Calculated properties

| formula | space group | system | theory | remark | result | expt. |
|---|---|---|---|---|---|---|
| Y6Zn3SiGe2 | C2/m | - | vdW-DF3-opt1 | - | N(E) within ~0.4 eV of EF 0.537 states/eV per atom; energy relative to the composition-weighted average of Y2ZnSi and Y2ZnGe in their P4/mmm forms 0.096 meV/atom | - |
| Ag1 Mo3 (010) | Cmmm, no. 65 | 4.3 Å thin film | r²SCAN | - | electron work function 4.42 eV | - |
| As3 Ga4 In4 Sb5 | P1, no. 1 | neutral point defect V_{Ga} (site 2 of 4), pure-element reservoirs, 32-atom supercell | WC | doubtful: it includes the strain energy of another functional's geometry | formation enthalpy 2.19 eV | - |
| Ge4SeTe3 | P2/c | (010) surface, 16.5 Å film | r²SCAN | - | ionization energy 4.55 eV | - |
| As2 Cd1 (001) | P4_12_12, no. 92 | 10.3 Å thin film | HISS | - | ionization energy 5.09 eV | - |
| Mg1 Ni4 O8 | R-3m, no. 166 | point defect N_{O} (3-fold site), 1 out of 16 | optPBE-vdW | not the ground state; doubtful | energy of substitution 3.16 eV | - |
| Co3 Fe3 Ni1 Pt1 | C2/m, no. 12 | - | MACE-MPA-0 (machine-learned potential) | - | bulk modulus B 189 GPa | - |
| Au1 Fe1 La3 | C2/m, no. 12 | - | r²SCAN | - | magnetic moment 0.46 μB per atom | - |
| O6 Os1 Ru1 Sr1 (11-20) | P312, no. 149 | 7.9 Å thin film | PBEsol | - | magnetic moment 0.07 μB per atom | - |
| F6 Mg1 Mn1 Rb2 | P4/mmm, no. 123 | neutral point defect Mn_{i}, pure-element reservoirs, 30-atom supercell | PBEsol | not the ground state | formation enthalpy 6.65 eV | - |
| Ir1 Ru1 Sc2 (110) | Fm-3m, no. 225 | 6.7 Å thin film | LDA | - | N(E) within ~0.2 eV of EF 1.028 states/eV per atom | - |
| Cu2 Ga1 Zr1 | P6_3/mmc, no. 194 | point defect Nb_{Zr}, 1 out of 8 | r²SCAN | - | energy of substitution 1.14 eV | - |
| SrIn2SnO6 | R-3 | (11-20) surface, 5.5 Å film | PBEsol | - | electron affinity (EA) 4.32 eV | - |
| Ti3VPdSi3 | Pm | neutral V-on-Pd antisite, 32-atom cell | r²SCAN | - | mean outward NN displacement Δr around the defect -0.047 Å; largest displacement magnitude among host-lattice atoms 0.510 Å | - |
| Fe9Al8In4 | P1 | - | PET-OMat-S (machine-learned potential) | - | bulk modulus B 113 GPa | - |
| Co1 P1 Pd1 (100) | P4/nmm, no. 129 | 7.1 Å thin film | LDA | doubtful: it includes the strain energy of another functional's geometry | surface formation energy 2.07 J/m^2 | - |
| Al4 Fe2 Sc1 | I4/mmm, no. 139 | point defect Ge_{Al}, 1 out of 16 | r2SCAN+rVV10 | doubtful: it includes the strain energy of another functional's geometry | energy of substitution 0.17 eV | - |
| Cu1 Rb2 S4 Ta1 | Fddd, no. 70 | - | MACE-MPA-0 (machine-learned potential) | - | V/N 29.8 A^3/atom | volume 28.19 Å³/atom (diffraction) |
| O4 Si1 Zr1 | I4_1/amd, no. 141 | point defect Cd_{Si}, 1 out of 6 | B3PW91 | - | computed largest spacing between adjacent energy levels near the Fermi level 3.088 eV; computed HOMO-LUMO energy gap ΔEHL 2.541 eV; total spin moment per cell 2 μB; largest atomic spin magnetic moment 0.496 μB | undoped O4 Si1 Zr1 (body-centred tetragonal, I41/amd): band gap 6.5 eV (approximate experimental value) |
| Co3 Pt1 Rh1 | - | slab cut parallel to the (11-20) plane, around 8 angstroms thick, outermost rhodium swapped out for copper | HSE06 | - | magnetic moment 1.43 μB per atom | - |
| beta-RbCrCl3 (100) | - | 18.0 Å thin film | PBEsol | not the ground state | largest atomic spin magnetic moment 3.481 μB | - |
| Ga2 Zr1 | Cmmm, no. 65 | point defect Hf_{Zr}, doped with 12.5% hafnium | PBEsol | doubtful: the k-mesh, or the interpolation on it, may be too coarse | N(E) within ~0.4 eV of EF 0.348 states/eV per atom | - |
| PbSnSSe | Cm | (010) surface, 6.3 Å film | r²SCAN | - | computed bandgap energy 0.84 eV | - |
| BaRuO3 | P63mc | - | r2SCAN+SOC | doubtful: the cell's symmetry or starting geometry may have kept it from a lower structure | N(E) within ~0.4 eV of EF 0.576 states/eV per atom | - |